[DFT-PBE] zirconium(IV) selenide in P6₃/mmc, No. 194, two-dimensional (2D) nanosheet, 1 ML: electron affinity χ = 5.53 eV; vs experiment: ZrSe2 (P-3m1): electron affinity = 5.02 eV ((001) face, photoemission threshold minus known band gap)
[LDA (VWN)] ZrSSe in P3̄m1, No. 164: theoretical lowest direct bandgap = 1.041 eV
[DFT (LDA)] B2 MnPd (110) surface in Pm3̄m, No. 221, 17.4 Å thin film (remark: not the ground state): density of electronic states g(E) within roughly 0.2 eV on either side of the Fermi level = 0.577 states/eV per atom, near-E_F spin polarization = -45.14 %, largest local magnetic moment (spin contribution) = 3.925 Bohr magnetons
[DFT-PBE] chalcopyrite copper indium disulfide (110) surface in I4̄2d, No. 122, 9.7 Å thin film: electron affinity χ = 4.42 eV; vs experiment: CuInS2 (chalcopyrite, I-42d): electron affinity = 4.04 eV